Calculated properties

- Zr2HfN3 (Immm): TPSS calculated electronic band gap 0.00 eV
- zinc-blende scandium phosphide: PET-MAD-S 1.6+D3(BJ) (machine-learned potential) cell volume per atom 25.6 Å^3/atom [experiment: ScP (Fm-3m): volume 18.74 Å³/atom (diffraction)]
- trigonal Lu2Ge2O5 (P-3m1, trigonal), at 6 GPa: PET-MAD-S 1.6 (machine-learned potential) cell volume per atom 13.1 Å^3/atom
- rock-salt zinc(II) oxide (Fm-3m, cubic), started as C2/c: AM05 energy relative to the P42/mmc phase -201.8 meV per atom